crystal, space group, case, observed, functional, average volume per atom [Å3/atom]
Mo₂CrNiN, "P4/mmm, No. 123", -, -, DFT-PBEsol, 12.0
NiPt₃Si₈, "Pm3̄m, No. 221", +2.4% biaxial strain in the (110) plane, -, AM05, 15.4
TaSn4S8Se2, P3m1, -, -, r2SCAN+rVV10, 22.9
CTe₂, "Pnma, No. 62", -, -, rVV10, 33.5
TiVCr₂N₄, "Pm, No. 6", -, -, DFT (r2SCAN), 9.2
Lu₂SSe₂, "Immm, No. 71", -, -, DFT (r2SCAN), 26.0
KSbF₆, "R3̄, No. 148", -, -, DFT-PBEsol, 15.7
Co, "Fm3̄m, No. 225", -2% uniaxial strain along [001], unstrained Co (Fm-3m): volume = 11.17 Å³/atom (diffraction), EAM (force field), 11.3
Sr₃Bi₂Se₆, "R3̄m, No. 166", -, -, MACE-MPA-0+D3(BJ) (machine-learned potential), 29.4
B2 TiRu, -, -1.5% uniaxial strain along [111], unstrained TiRu (Pm-3m): volume = 14.47 Å³/atom (diffraction), DFT-PBEsol, 14.0
Ta₄AuHgC₂, "P6̄m2, No. 187", -, -, DFT (r2SCAN), 15.1
NiGeO₃, "R32, No. 155", -, -, DFT-PBEsol, 9.5
Be₂SnPbBi₄, "I4̄, No. 82", -, -, DFT (r2SCAN), 31.5
C14 Laves phase TiCr₂, -, -1% biaxial strain in the (0001) plane, unstrained TiCr2 (P63/mmc): volume = 14.05 Å³/atom (diffraction), MS1, 13.0
C₂H₈N₂, "P2₁/c, No. 14", at 4 GPa, "C2H8N2 (P21/c) at ambient pressure: volume = 7.48 Å³/atom (296 K, diffraction)", r2SCAN+D3(BJ), 5.8
ScNb₄, "C2/m, No. 12", -, -, DFT (r2SCAN), 18.8